{"compound": "Al7Cu2Y3", "space_group": "R-3m, #166", "system": "(11-26) surface plane", "method": "r2SCAN meta-GGA", "surface energy [J/m2]": 1.44}
{"compound": "In2CuPSe2", "space_group": "I-4m2, #119", "method": "r2SCAN meta-GGA", "bulk modulus [GPa]": 63}
{"compound": "Pb3Zr5Si", "space_group": "P6_3/mcm, #193", "method": "r2SCAN meta-GGA", "bulk modulus [GPa]": 109}
{"compound": "stibiocolumbite (NbSbO4)", "method": "r2SCAN meta-GGA", "depth of the self-trapped electron's level [eV]": 1.02, "electron self-trapping energy [eV]": 0.37, "depth of the level of an electron self-trapped on Nb [eV]": 1.02}
{"compound": "V2LaCs3O8", "space_group": "P-3m1, #164", "method": "a search for hops corrected in HSE06 (with a learned potential, which alone relaxed some or all structures)", "migration barrier for interstitial Cu along the easiest path, by HSE06 [eV]": 0.873}
{"compound": "Sn2La", "space_group": "Cmmm, #65", "system": "compare: mixture", "method": "RPBE", "band gap in RPBE [eV]": 0.00}
{"compound": "hexagonal InYO3", "space_group": "P6_3cm, #185", "measured": "band gap 3.8 eV (powder, diffuse reflectance edge)", "method": "G0W0 with spin-orbit coupling", "calculated band gap [eV]": 4.00}
{"compound": "Rh9Te16", "space_group": "P2/m, #10", "system": "(101) surface plane", "method": "r2SCAN+rVV10", "surface energy [J/m2]": 0.50}